When Hg4ZnS5 (R3m) is calculated with optB88-vdW, the theoretical band gap E_g is 0.0 eV.
We ran DFT (PBE) on Sc on the Y site in M-type yttrium orthotantalate (on 1 of 4 sublattice sites) and found that its substitution energy E_sub is 1.0 eV.
When B1 cadmium(II) sulfide is calculated with DFT (PBEsol), the a-axis lattice constant is 5.391 Å, the D_calc is 6.125 g/cm^3, the mean distance to the closest neighbouring atom is 2.696 Å and the minimum nearest-neighbour distance is 2.696 Å. When it is measured, a = 5.464 Å (powder). When CdS (hexagonal, P63mc) is measured, the density is 4.824 g/cm³ (single crystal, 298 K).
When the (100) face of tetragonal ZrTiO4 (zirconium titanate) (I-4m2) (slab thickness = 5.8 Å) is calculated with DFT (PBEsol), the theoretical minimum direct band gap is 2.734 eV. Measurements on bulk ZrTiO4 (alloy, Pbcn) find a band gap of 3.65 eV (diffuse reflectance at room temperature).
We ran DFT (PBEsol) on the (11-20) face of rhombohedral ZnCdSe2 (R3m) (slab thickness = 8.3 Å) and found that its E_vac − E_CBM is 4.2 eV.
When Hf on the Zr site (next to 6 C) in rhombohedral Zr4C3N (R-3m) (Hf doping level: 25%) is calculated with r2SCAN meta-GGA, the DOS near E_F (about ±0.4 eV) is 0.156 states/eV per atom.
We ran r2SCAN meta-GGA on trigonal Si3Sn2C (P321) and found that its D_calc is 4.597 g/cm^3, its mean distance to the closest neighbouring atom is 2.080 Å, its a-axis lattice constant is 6.626 Å, its cell parameter along the c axis is 6.339 Å, its average bond length from Sn to its 4 closest atoms is 2.587 Å and its average bond length from C to its 4 closest atoms is 1.995 Å.
When a 2D sheet of monoclinic WMoS4 (Cm) (2L) is calculated with PBE+D3(BJ) (remark: doubtful), the E_vac − E_CBM is 4.1 eV.
We ran DFT-LDA on Mn on the Cd site (next to 1 Se and 3 Te) in trigonal Cd2HgSeTe2 (P3m1) (on 1 of 8 sublattice sites) (remark: doubtful: the moment doesn't fit the electron count, so bands are partly filled on this k-mesh) and found that its total magnetization of the cell is 4.889 μ_B and its maximum local spin moment is 4.610 μ_B.
When the (100) face of tetragonal Mn2Sb (dimanganese antimonide) (P4/nmm) (slab thickness = 3.9 Å) is calculated with DFT (PBEsol) (remark: not the ground state), the maximum local spin moment is 3.149 μ_B.
We ran PBE+D3(BJ) on rhombohedral TaS2 (tantalum(IV) sulfide) (R-3m) and found that its a-axis lattice constant is 3.328 Å, its cell parameter along the c axis is 35.19 Å, its D_calc is 7.235 g/cm^3, its mean distance to the closest neighbouring atom is 2.466 Å and its average interlayer spacing is 5.864 Å. Experiment gives TaS2 (R-3m) a = 3.32 Å (γ, C19 type, X-ray diffraction). Experiment gives TaS2 (hexagonal) a density of 6.86 g/cm³ (298 K).
We ran DFT-LDA on the (0001) face of lonsdaleite-type elemental tin (slab thickness 7.6 Å, H-passivated) and found that its E_vac − E_CBM is 4.5 eV.
We ran DFT (PBE) on PtNiGe2 (Pmc21) and found that its DOS near E_F (about ±0.2 eV) is 0.262 states/eV per atom.
When beta′-molybdic oxide is calculated with HSE06 hybrid DFT, the theoretical largest energy gap near the Fermi level is 2.479 eV and the theoretical electronic gap between occupied and empty levels is 2.479 eV. Experimentally, MoO3 (Pnma) has an optical gap of 3.1 eV (commercial sample, approximate, optical absorption edge).
We ran DFT (PBEsol) on the (10-10) surface of Co2NiSi6 (P-3m1) (13.1 Å film) and found that its workfunction is 4.9 eV.
When Nb3B2 (P4/mbm) is calculated with r2SCAN+rVV10, the DOS near E_F (about ±0.4 eV) is 0.302 states/eV per atom.
When trigonal MgZn2O3 (P3m1) is calculated with DFT (PBE), the a-axis lattice constant is 3.291 Å and the cell parameter along the c axis is 15.71 Å.
When monoclinic Al2PAs (Cm) is calculated with GFN1-xTB (tight binding), the VRH shear modulus G is 33.08 GPa, the Young's modulus (Voigt–Reuss–Hill average) is 85.56 GPa, the highest Γ-point phonon frequency of the simulation cell is 411.3 cm^-1, the isotropic Poisson ratio (VRH) is 0.293, the empirical Vickers hardness estimate is 4.995 GPa and the v_L (polycrystal) is 6.046 km s⁻¹.
We ran DFT (PBEsol) on the (10-10) face of hexagonal YGaPb (P-62m) (slab thickness = 13.3 Å) (remark: doubtful) and found that its DOS near E_F (about ±0.2 eV) is 0.664 states/eV per atom.
When a sheet of Sn3Se3S2O is calculated with r2SCAN+D3(BJ), the E_vac − E_CBM is 4.9 eV.
We ran PET-MAD-S 1.6 (machine-learned potential) on monoclinic In5P3As2 (Cm) and found that its bulk modulus K is 61 GPa.
When tetragonal Zr3Ag (P4/mmm) (-1% biaxial strain in the (001) plane) is calculated with DFT (PBEsol), the DOS near E_F (about ±0.4 eV) is 1.212 states/eV per atom.
We ran WC on the (001) face of orthorhombic palladium monosilicide (slab thickness = 9.3 Å) and found that its workfunction is 4.7 eV.
When a thin film exposing the (11-20) face of BeZrB (ca. 8 Å thick, in the ordered crystal's own setting, outermost Be sites occupied by Mg) is calculated with DFT (PBEsol), the mean distance to the closest neighbouring atom is 2.107 Å, the vertical distance between the top and bottom atoms is 8.850 Å and the shortest interatomic distance between a substituted site and the remainder of the film is 2.254 Å.